{"compound": "rutile-type CoF2", "system": "ε_biaxial = -1.6%, strain plane (001)", "measured": "unstrained CoF2 (rutile, P42/mnm): ordered moment 2.57 μB (powder, for Co, neutron diffraction)", "method": "PW91", "highest spin moment of any atom [μB]": 2.691}
{"compound": "(1 1 0) FeMn surface", "space_group": "Pm-3m", "system": "film thickness 5.9 Å", "method": "PBEsol", "remark": "doubtful: two programs disagree under PBEsol", "highest spin moment of any atom [μB]": 1.987}
{"compound": "MnBi2S2Te2", "space_group": "R3m", "system": "sheet, 2 layers", "method": "LDA", "highest spin moment of any atom [μB]": 4.556}
{"compound": "Bi4V4O15Cl", "space_group": "P1", "method": "LDA+U", "highest spin moment of any atom [μB]": 0.964}